DFT results

1. (105) La₂Ru surface in I4/mmm: r²SCAN+rVV10 surface energy per unit area 0.8 J/m2
2. Zr6CuAu2 in Fmmm, (001) surface: PBEsol surface energy per unit area 1.7 J/m2
3. CsRuIr₂As₃ in P2₁/m: r2SCAN crystallographic density Dx 8.03 g/cm^3, signed distance to the hull of all other phases (positive above) 241 meV atom⁻¹, cohesive energy (E_coh) 4.56 eV atom⁻¹, D(EF) 0.31 per eV per atom
4. YBi₃O₆ in P2₁/c: r²SCAN+U crystallographic density Dx 7.38 g/cm^3, signed distance to the hull of all other phases (positive above) 77 meV atom⁻¹
5. (111) RaBaGaTaO₆ surface in F4̄3m: r2SCAN (remark: may be polar) surface energy per unit area 1.9 J/m2
6. KThPa₂O₃N₃ in C2/m: HSE06 calculated lowest direct bandgap 2.95 eV
7. CaPdCu4 in F-43m: r2SCAN calculated band gap 0.0 eV
8. Sc3Mg2Mo6In4C6 in P-3c1: r2SCAN V/N 15 Å³ per atom
9. (101̄0) Tl₂Se₃ surface in R3̄m: r²SCAN+rVV10 (remark: perhaps lowered by a distortion) surface energy per unit area 0.4 J/m2
10. Cs₃Al₁₂O₄N₁₀ in P4̄2m: r²SCAN+rVV10 maximum local moment m_max 0.14 Bohr magnetons, spontaneous magnetization 0.01 T, abs(P(EF)) 13 %
11. Zn₃CrN₄ in Pmn2₁: HSE06 net spin moment 0.0 μ_B/atom
12. TiFeCoSi in R3̄m: r2SCAN maximum local moment m_max 1.07 Bohr magnetons, spontaneous magnetization 0.00 T, abs(P(EF)) 0.00 %, energy advantage of parallel spin alignment over the best alternative arrangement -6 meV per magnetic atom; vs experiment: TiFeCoSi (F-43m): saturation moment per atom = 0.3108 μB (magnetometry)
13. Cs3Rb2C6 in C2221: r²SCAN+rVV10 V/N 41 Å³ per atom
14. FeCo2Pd3 in Cmmm: r2SCAN shear modulus 75 GPa, modulus of elasticity 197 GPa
15. Ba₂HgSe₂ in P4/nmm: r²SCAN+rVV10 V/N 34 Å³ per atom
16. (111) TcIr₃ surface in Pm3̄m: r2SCAN (remark: on (111), nearest to Ir and Tc) kinetic barrier to dissociative adsorption of H₂O gas with the r2SCAN meta-GGA 0.09 eV, activation barrier Ea for H₂O(ads) dissociation calculated with the r2SCAN functional 0.82 eV, r2SCAN transition-state energy for H₂O dissociation 0.09 eV, energy of dissociatively adsorbed H₂O with adjacent fragments, using the r²SCAN functional -0.54 eV
17. LiMgAlO₃ in P3₁12: r2SCAN shear modulus 133 GPa, modulus of elasticity 316 GPa
18. MgBe₃Te₄ in P4̄m2, interstitial H atom: r²SCAN+rVV10, against HSE06's band edges donor ionisation energy (EC − ED) 1.86 eV, energy of the defect's acceptor level (E_VBM = 0) 0.84 eV, energy separation between the deepest defect level and the nearest band edge 0.84 eV, H⁺ interstitial formation energy at the valence band edge 1.35 eV
19. Ba2AgP in R-3m: r2SCAN ΔEf -0.8 eV atom⁻¹
20. WMoP₂N₂ in Pmc2₁: HSE06 calculated lowest direct bandgap 1.82 eV, calculated fundamental gap including spin–orbit effects 1.41 eV, crystallographic density Dx 8.47 g/cm^3, signed distance to the hull of all other phases (positive above) 43 meV atom⁻¹
21. GeMo2O6 in P42/mnm: r2SCAN shear modulus 120 GPa, modulus of elasticity 312 GPa
22. BeSiN₂ in Pmc2₁: r2SCAN shear modulus 189 GPa, modulus of elasticity 450 GPa
23. YAlO₃ in P6₃cm: derived from a search for surface states (r²SCAN) semilocal Eg(surface)/Eg(bulk) 84 %
24. GdBi₇MnGe₇Te₂₀ in Cm: PBE0 Eg (PBE0) 1.72 eV
25. Au5Bi2Sb4 in P-3m1, (01-11) surface: r²SCAN+D4 E_vac − EF 4.5 eV
26. Ir2FeAl in Fm-3m, neutral Fe vacancy: r2SCAN change in net spin moment caused by a single vacancy -3.46 Bohr magnetons
27. AlSb in P63mc: r2SCAN ΔEf -0.3 eV atom⁻¹; vs experiment: AlSb (F-43m): formation enthalpy = -50.4 kJ/mol, or -0.2612 eV/atom (298 K, tabulated standard enthalpy)
28. ordered Hf₀.₅Zr₀.₅O₂ in P4̄m2: HSE06 net spin moment 0.0 μ_B/atom
29. ZrPd₂ in I4/mmm: r2SCAN net spin moment 0.0 μ_B/atom
30. PrIr₄Hg₂B₂ in P3̄1m: r2SCAN (remark: 4f moments left out) net spin moment 0.0 μ_B/atom
31. HfMoC2 in P63/mmc, (10-13) surface: r2SCAN E_vac − EF 3.6 eV
32. Li6AcSb3 in R-3m: r²SCAN+rVV10 calculated band gap 0.6 eV